Simulation summary

YZrN2 in R-3m was studied in DFT-r2SCAN, where its average volume per atom equals 13 A^3/atom.
Ti5Pb3O in P63/mcm was studied in DFT-r2SCAN, where its average volume per atom equals 18 A^3/atom.
Measurements on K2Te3 (Pnma) find a volume of 38.32 Å³/atom (diffraction). Within r2SCAN+rVV10, K2Te3 in Pnma is found to have an average volume per atom of 37 A^3/atom.
Within DFT-r2SCAN, Y3Pd2Pt4In3 in I4/mmm is found to have an average volume per atom of 19 A^3/atom.
Bi2I5Cl in Cm was studied in r2SCAN+rVV10, where its average volume per atom equals 42 A^3/atom.
Within DFT-r2SCAN, LaNiCu4 in P-6m2 is found to have an average volume per atom of 15 A^3/atom.
NaMgCoH6 in F-43m was studied in DFT-PBEsol, where its average volume per atom equals 8 A^3/atom.
Hf2Se in P63/mmc was studied in DFT-r2SCAN, where its average volume per atom equals 21 A^3/atom.
TlTaCl6 in C2/c was studied in r2SCAN+rVV10, where its average volume per atom equals 26 A^3/atom.
Within r2SCAN+rVV10, KB2F7 in Cm is found to have an average volume per atom of 14 A^3/atom.
LiGdIrH6 in F-43m was studied in DFT-r2SCAN, where its average volume per atom equals 9 A^3/atom.
Within DFT-PBE, NbRu2Be in Fm-3m is found to have an average volume per atom of 14 A^3/atom.
In the lab, BaZn3V2O8(OH)2 (R-3m) shows a volume of 12.01 Å³/atom (293 K, diffraction). BaZn3V2O8(OH)2 in R-3m was studied in DFT-r2SCAN, where its average volume per atom equals 12 A^3/atom.
In experiments on HfF4 (C2/c), the volume is 11.89 Å³/atom (diffraction). beta-HfF4 was studied in DFT-r2SCAN, where its average volume per atom equals 12 A^3/atom.
WOI4 in I4/m was studied in r2SCAN+D4, where its average volume per atom equals 32 A^3/atom.
Tc4O11F6 in P-1 was studied in r2SCAN+rVV10, where its average volume per atom equals 13 A^3/atom.
As measured, ScPO4 (I41/amd) has a volume of 10.43 Å³/atom (diffraction). Within DFT-r2SCAN, ScPO4 in Cmcm is found to have an average volume per atom of 11 A^3/atom.
Within DFT-r2SCAN, KTl2 in Fd-3m is found to have an average volume per atom of 34 A^3/atom.
Within r2SCAN+rVV10, Ag2TiOF4 in Pnma is found to have an average volume per atom of 13 A^3/atom.
Within vdW-DF-cx, Nb2Sb2S4F in R-3m is found to have an average volume per atom of 20 A^3/atom.
Ba2Sr2PdO5 in Immm was studied in DFT-r2SCAN, where its average volume per atom equals 18 A^3/atom.
Within DFT-r2SCAN, YZrSb in I4/mmm is found to have an average volume per atom of 25 A^3/atom.
Within DFT-r2SCAN, Na6As2S7 in R3 is found to have an average volume per atom of 23 A^3/atom.
Ti2GeO6 in C2/m was studied in DFT-r2SCAN, where its average volume per atom equals 11 A^3/atom.